With r2SCAN meta-GGA, we obtain for inverse Heusler GaNiCo2 an atomic volume of 11.6 Å3/atom.
Calculations on LiSrCuF6 in P312 (+2.25% uniaxial strain along [1-100]) with r²SCAN+D4 yield an atomic volume of 13.1 Å3/atom.
Calculations on Ag2Pt3Ba in P6/mmm, hexagonal with HSEsol yield an atomic volume of 19.6 Å3/atom.
Calculations on ZnHg3Te4 in Pm, monoclinic with Stillinger-Weber (force field) yield an atomic volume of 32.3 Å3/atom.
Calculations on CdRb2F2Cl2 in I4/mmm, tetragonal (at p = 6 GPa) with r²SCAN+D4 yield an atomic volume of 20.6 Å3/atom.
With r2SCAN meta-GGA, we obtain for Cu2InAlS4 in I-42m (-1.5% uniaxial strain along [001]) an atomic volume of 19.6 Å3/atom.
Calculations on HfSe2 in Pnma, orthorhombic with optB88-vdW yield an atomic volume of 21.2 Å3/atom.
Calculations on rock-salt SnTe in Fm-3m, cubic (biaxial ε_∥ = +1%, (111) plane) with PBEsol+SOC yield an atomic volume of 31.3 Å3/atom. When unstrained SnTe (Fm-3m) is measured, the volume is 31.11 Å³/atom (diffraction).
Calculations on Mo4Ru3Al in P4/mmm with AM05 yield an atomic volume of 14.4 Å3/atom.
With DFT (PBEsol), we obtain for SnHgAs2 in I-42d, tetragonal an atomic volume of 28.1 Å3/atom.
With PBEsol+D3(BJ), we obtain for PdRb2H6 in Fm-3m, cubic (at p = 3 GPa) an atomic volume of 13.8 Å3/atom.
Calculations on ZnW2Se4 in Fd-3m, cubic with r2SCAN meta-GGA yield an atomic volume of 20.9 Å3/atom.
With PET-OMat-S (machine-learned potential), we obtain for ZnHg2Cd2S5 in I-4m2, tetragonal (biaxial ε_∥ = -1.5%, (001) plane) an atomic volume of 24.9 Å3/atom.
With DFT (PBEsol), we obtain for Al3Rh2Ta in P4mm, tetragonal an atomic volume of 14.4 Å3/atom.
Calculations on SrHOI in P63mc with SevenNet-0 (machine-learned potential) yield an atomic volume of 23.5 Å3/atom.
Calculations on AuRhHf4 in P4/mmm, tetragonal with HSE06 hybrid DFT yield an atomic volume of 19.7 Å3/atom.
With SevenNet-l3i5 (machine-learned potential), we obtain for Co9MoV2 in P-3m1, trigonal an atomic volume of 11.1 Å3/atom.
With HSE06 hybrid DFT, we obtain for K2NaInBr4 in P2/m an atomic volume of 34.9 Å3/atom.
With HSEsol, we obtain for AlCuCo2 in Fm-3m, cubic (remark: doubtful) an atomic volume of 12.4 Å3/atom.
Calculations on Ti3ZrSi2Ge2 in Pm, monoclinic with r²SCAN+D3(BJ) yield an atomic volume of 15.8 Å3/atom.
Calculations on CoFeBa4O6 in C2/m, monoclinic with r2SCAN meta-GGA yield an atomic volume of 17.1 Å3/atom.
With r2SCAN meta-GGA, we obtain for Mo2TiNbSi4 in Pm, monoclinic an atomic volume of 14.5 Å3/atom.
Calculations on Hf2CdC in R-3m with r²SCAN+rVV10 yield an atomic volume of 17.2 Å3/atom.
Calculations on Si3C in Imm2, orthorhombic (biaxial ε_∥ = -1.5%, (001) plane) with vdW-DF3-opt2 yield an atomic volume of 14.7 Å3/atom.
Calculations on TaWSi2 in Amm2 with DFT-LDA yield an atomic volume of 14.3 Å3/atom.
Calculations on SnSc3 in P63/mmc, hexagonal with CHGNet 0.3.0 (machine-learned potential) yield an atomic volume of 23.0 Å3/atom.
With HISS, we obtain for WLuSr2O6 in C2/m, monoclinic an atomic volume of 13.5 Å3/atom.
With DFT (PBEsol), we obtain for La2SbSe in R-3m an atomic volume of 30.4 Å3/atom.
With r2SCAN meta-GGA, we obtain for TiZrSi2O8 in C222, orthorhombic an atomic volume of 10.7 Å3/atom.
With r2SCAN meta-GGA, we obtain for Ga4InP2As3 in R3m, rhombohedral (at p = 1 GPa) an atomic volume of 22.5 Å3/atom.
Calculations on InAl2N3 in P3m1 (at 4.5 GPa) with DFT (PBEsol) yield an atomic volume of 11.8 Å3/atom.
Calculations on Cu3Mg2Sb in P-3m1, trigonal with HSE06 hybrid DFT yield an atomic volume of 16.6 Å3/atom.